Computed values

Experimentally, C12H8AgN5O3 (C2) at ambient pressure has a volume of 11.46 Å³/atom (293 K, diffraction). According to r2SCAN+D3(BJ), C₁₂H₈AgN₅O₃ (C2) (P = 6 GPa) has a volume of 8.7 Å³/atom.

When PuNi2 (Fd-3m) is measured, the volume is 15.29 Å³/atom (diffraction). According to MACE-MPA-0 (machine-learned potential), C15 PuNi2 (Fd-3m) has a volume of 15.1 Å³/atom.

At the PET-OMat-S (machine-learned potential) level, LaY2Zn6Al6 (Fmmm) shows a volume of 19.1 Å³/atom.

According to rev-vdW-DF2, VMo₃Se₇Te (P3m1) has a volume of 20.9 Å³/atom.

Measurements on C5H14ClN3 (P21/c) at ambient pressure find a volume of 8.96 Å³/atom (143 K, diffraction). According to optB88-vdW, C₅H₁₄ClN₃ (P2₁/c) (P = 2 GPa) has a volume of 7.7 Å³/atom.

At the PET-MAD-S 1.6 (machine-learned potential) level, Sr₃Mg₂Ag₂As₄ (P3̄m1) shows a volume of 25.0 Å³/atom.

At the PET-MAD-S 1.6 (machine-learned potential) level, Cu₄Hg₂SiGeS₄Se₄ (P1) ((010) plane strained biaxially by -1.6%) shows a volume of 20.7 Å³/atom.

At the PBEsol level, MoCo₂Ni (I4̄m2) shows a volume of 11.3 Å³/atom.

At the r2SCAN+D3(BJ) level, La3TiO4Cl5 (Pnma) (-2% biaxial strain in the (100) plane) shows a volume of 18.8 Å³/atom.

At the PBEsol level, Co₃Ni₄ (I4/mmm) (P = 6 GPa) shows a volume of 10.1 Å³/atom.

At the HISS level, TaNb2MoCo8 (P3m1) (at 10 GPa) (remark: doubtful: the cell isn't fully relaxed) shows a volume of 12.7 Å³/atom.

When unstrained TaNi3 (Pmmn) is measured, the volume is 12.34 Å³/atom (diffraction). At the EAM (force field) level, TaNi3 (Pmmn) (-1% uniaxial strain along [100]) shows a volume of 11.9 Å³/atom.